Calculated properties

Calculations on substitutional Si on the P site (Si_P) in dugganite-type Pb3Mn3P2TeO14 (1 in 4) with DD-r2SCANH (remark: not the ground state) yield a computed widest gap near the Fermi level of 3.771 eV, a computed gap between filled and empty levels of 3.771 eV, a net spin moment of the cell of 29 μB and a largest spin moment on one atom of 4.344 μB.
With r2SCAN+rVV10, we obtain for substitutional Nb on the Ge site (Nb_Ge) in alpha-GeSe in #62 (6.25% Nb) a computed widest gap near the Fermi level of 0.357 eV and a computed gap between filled and empty levels of 0.357 eV. In the lab, undoped GeSe (Pnma) shows a band gap of 1.0 eV (single crystal, optical absorption).
Calculations on Rb2LiTiCl6 in #164 with DFT-PBEsol yield a computed widest gap near the Fermi level of 2.608 eV and a computed gap between filled and empty levels of 0.000 eV.
Calculations on Sb substituting for V (site 1 of 2) in Zn2V3O8 in C2/m (1 in 6) with HSEsol yield a computed widest gap near the Fermi level of 1.851 eV, a computed gap between filled and empty levels of 1.851 eV, a net spin moment of the cell of 2 μB and a largest spin moment on one atom of 1.598 μB.
Calculations on substitutional Ni on the Si site (Ni_Si) (site 2 of 2) in 4H-SiC (1 in 16) with DFT-r2SCAN (remark: doubtful: the moment doesn't fit the electron count, so bands are partly filled on this k-mesh) yield a computed widest gap near the Fermi level of 0.877 eV and a computed gap between filled and empty levels of 0.000 eV. In experiments on undoped SiC (4H, P63mc), the band gap is 3.1 eV (298 K).
Calculations on Mo substituting for Mg in bridgmanite (MgSiO3) in Pnma (1 in 8) with GW (G0W0@r2SCAN) yield a computed widest gap near the Fermi level of 4.243 eV and a computed gap between filled and empty levels of 4.243 eV. In the lab, undoped MgSiO3 (enstatite, Pbca) shows a band gap of 8.8 eV (300 K, normal-incidence specular reflectance).
Calculations on Ag2HgGeSTe3 in #8 with HISS yield a computed widest gap near the Fermi level of 0.866 eV and a computed gap between filled and empty levels of 0.866 eV.
Calculations on Ga3SiCN3 in #6 with DSH yield a computed widest gap near the Fermi level of 4.293 eV and a computed gap between filled and empty levels of 4.293 eV.